langasite-type Sr3Ga3TaSi2O14; r²SCANh; formation energy -2.9 eV/atom
Zr3In (Pm-3m); anisotropic Eliashberg theory in r²SCAN; superconducting temperature by anisotropic Eliashberg theory in r2SCAN 0.5 K
YMg2In3 (Immm); r²SCAN, from the Fermi surface; mean plasma frequency 3.31 eV
K4BeP2 (R-3m), temperature: 300; Boltzmann equation in PET-MAD, on a structure that the potential relaxed and DFT didn't; share of the lattice thermal conductivity that is tunnelling between modes at 300 K by the Boltzmann equation in a learned potential 11.98 %; share of the heat-carrying phonons' scattering that is by four-phonon collisions at 300 K by the Boltzmann equation in a learned potential 12.8 %; free path beyond which half of the heat is carried at 300 K by the Boltzmann equation in a learned potential 11.9 nm; lattice thermal conductivity along a at 300 K by the Boltzmann equation in a learned potential 1.43 W/(m K); lattice thermal conductivity along b at 300 K by the Boltzmann equation in a learned potential 1.43 W/(m K); lattice thermal conductivity along c at 300 K by the Boltzmann equation in a learned potential 1.42 W/(m K)
NdMo6Se8 (R-3); DFT (PBEsol); volume 20 Å³/atom
Ta3Ni7 (P-1); r²SCAN+rVV10; volume 12 Å³/atom
AlS (P63/mmc); Boltzmann equation in r²SCAN+rVV10; share of the lattice thermal conductivity that is tunnelling between modes at 300 K by the Boltzmann equation in r2SCAN 0.22 %; mean width of the phonons, as a share of their frequency, in r2SCAN with dispersion forces at 300 K 0.6 %
wurtzite LiBr (10-10); r2SCAN meta-GGA; ionization energy 7.4 eV
CuGaSeS (I212121); strained cells' levels (r²SCAN, without spin-orbit coupling); electrons' deformation potential 6.8 eV
MnCoGe (Pnma); r2SCAN meta-GGA; width of the hyperbolic range of photon energy 0.00 eV; chroma C* 6; lightness L* 79; redness a* -2; yellowness b* 6; least plasma energy over polarisations 2.75 eV
YInS3 (P21/m); Boltzmann equation in r²SCAN; share of the lattice thermal conductivity that is tunnelling between modes at 300 K by the Boltzmann equation in r2SCAN 9.83 %; ratio of the lattice thermal conductivity in r2SCAN at 300 K in the best direction to that in the worst 1.87; lattice thermal conductivity in r2SCAN at 300 K in the worst direction 1.22 W/(m K); mean width of the phonons, as a share of their frequency, in r2SCAN at 300 K 5.0 %; mean lattice thermal conductivity at 300 K by the Boltzmann equation in r2SCAN 1.72 W/(m K)
Hg3GeO4 (P1); r2SCAN meta-GGA; density 8.38 g/cm³; energy above competing phases 43 meV/atom
NaBi (P4/mmm); r²SCAN+rVV10; calculated band gap 0.0 eV; vs observed: band gap = 0 eV (a metal, no gap)
simple cubic BaBiO3; Meep, on r²SCAN; wire-grid extinction ratio at 365 nm 4.3 dB; wire-grid transmittance at 365 nm 80 %
La2PbO (R-3m); HSE06 hybrid DFT; calculated band gap 0.0 eV
BiInO3 (Pna21); r2SCAN meta-GGA; density 8.73 g/cm³; cohesive energy 4.18 eV/atom
ordered Mg0.75Cd0.25Te (P-4m2); AMSET (r²SCAN's bands fitted to HSE06's, with spin-orbit coupling); share of polar phonons in the pure crystal's scattering of electrons at 300 K 96 %; ratio of the best axis's peak power factor with electrons at 300 K by AMSET to the worst axis's at that doping 1.1; peak power factor with electrons at 300 K by AMSET along the best axis 5.4 μW/(cm K²); conductivity with 10¹⁹ electrons per cm³ at 300 K by AMSET 386 S/cm; mobility with 10¹⁹ electrons per cm³ at 300 K by AMSET 241 cm²/(V s)
perovskite LuNiO3 (Pnma); r²SCAN with the gap of HSE06, with independent particles; film's extinction coefficient k at 365 nm 1.39; film's refractive index n at 365 nm 1.80
Sr3Al2O6 (P1); HSE06, of the electrons alone, at long wavelengths; birefringence 0.013; refractive index 1.638; vs observed: Sr3Al2O6 (Pa-3): refractive index = 1.728 (powder, at 589 nm, grain immersion)
Sr2CuFeO3S (102) (P4/nmm); r2SCAN meta-GGA; surface energy 0.8 J/m2
Pd6Cd2H (Fm-3m); r²SCAN with the coupling to phonons; Sommerfeld coefficient γ in r2SCAN, with any correction for spin-orbit coupling 18.92 mJ/(mol K²)
AgCdAlTe3 (Cm); r²SCAN+rVV10; density 5.49 g/cm³; energy above competing phases 19 meV/atom; cohesive energy 3.03 eV/atom
orthorhombic CrVO4 (Cmcm); PBEsol, on the structure from r²SCAN+U; electronic permittivity in PBEsol 6.97
BaCoTeO6 (P312); r2SCAN meta-GGA (remark: the magnetic order is undecided); largest atomic moment 0.79 μB; magnetisation 0.09 T; lead of parallel spins over the best other order 0.0 meV per magnetic atom
CsAlS2 (C2/c); r²SCAN+rVV10 with independent particles and HSE06's gap, where absorption reaches 1 per μm (remark: 0.35 eV above the gap); photon energy at which absorption reaches 1 per μm 5.02 eV
AgGa3As2Te2 (P-4m2); r²SCAN+rVV10; density 5.73 g/cm³; energy above competing phases 34 meV/atom; cohesive energy 3.26 eV/atom
CaZn7O8 (P3m1); HSE06 with spin-orbit coupling where it matters, over all directions; mean electron effective mass 0.28 m_e
Pb2Y2O7 (Fd-3m); AMSET (on r²SCAN's bands); mobility of electrons in the photodiode 107.3 cm²/(V s); mobility of holes in the photodiode 6.1 cm²/(V s)
Ce3Te4 (I-43d); r2SCAN meta-GGA; formation energy -1.8 eV/atom; vs observed: formation enthalpy = -1140 kJ/mol, or -1.69 eV/atom (calorimetry)
Ga2TeS2 (I41md); r²SCANh; calculated band gap 3.1 eV
La3GaTe6 (021) (Cmc21); r²SCAN+rVV10; surface energy 0.5 J/m2
Cd2ZnS3 (Imm2); Boltzmann equation in r²SCAN+rVV10; share of the lattice thermal conductivity that is tunnelling between modes at 300 K by the Boltzmann equation in r2SCAN 1.22 %; ratio of the best direction's lattice thermal conductivity to the worst's at 300 K by the Boltzmann equation in r2SCAN 1.21; lattice thermal conductivity in its worst direction at 300 K by the Boltzmann equation in r2SCAN 8.49 W/(m K); mean width of the phonons, as a share of their frequency, at 300 K by the Boltzmann equation in r2SCAN 0.95 %; mean lattice thermal conductivity at 300 K by the Boltzmann equation in r2SCAN 9.28 W/(m K)